First-principles data

Calculations on Bi4Se3Te3 (Pm, no. 6) with LDA yield a calculated minimum vertical band gap of 0.551 eV.

Experiment gives unstrained CsI (Pm-3m) a band gap of 6.4 eV. Calculations on CsCl-type CsI (Pm-3m) (-3.6% biaxial strain in the (110) plane, other dimensions held) with GW (G₀W₀@LDA) yield a calculated minimum vertical band gap of 5.705 eV.

As measured, SnO2 (rutile, P42/mnm) has a band gap of 3.5 eV. With GW (G₀W₀@LDA), we obtain for SnO2 (Fd-3m) a calculated minimum vertical band gap of 4.261 eV.

With HSE06, we obtain for CuCs3O (P63/mmc, no. 194) (-1% axial strain in the [1-100] direction) a calculated minimum vertical band gap of 2.459 eV.

Calculations on Ru4GeSi3 (R3) with PBE yield a calculated minimum vertical band gap of 0.306 eV.

With vdW-DF-cx, we obtain for SnGeSi3 (Cm, no. 8) a calculated minimum vertical band gap of 0.605 eV.

Calculations on zinc-blende germanium carbide (F-43m, no. 216) ((001) plane strained biaxially by -2%) with GW (G₀W₀@PBE) yield a calculated minimum vertical band gap of 4.373 eV.

Measurements on unstrained ZnS (4H, P63mc) find a band gap of 3.85 eV. Calculations on 4H-zinc sulfide ((0001) plane strained biaxially by +2.4%) with LDA yield a calculated minimum vertical band gap of 2.150 eV.

Calculations on SnGe2O6 (C222, no. 21) (under 2.5 GPa pressure) with SCAN yield a calculated minimum vertical band gap of 3.290 eV.

In the lab, CdCl2 (R-3m) shows a band gap of 6.4 eV (single crystal, near-normal-incidence reflectance). With LDA (VWN), we obtain for cadmium chloride (CdCl2) (R-3m, no. 166) a calculated minimum vertical band gap of 3.296 eV.

With PBE0@PBE, we obtain for Rb5Cl4I (P4/mmm, no. 123) a calculated minimum vertical band gap of 5.564 eV.

With HSE06@PBE, we obtain for MoZrLi2O6 (R3, no. 146) a calculated minimum vertical band gap of 4.549 eV.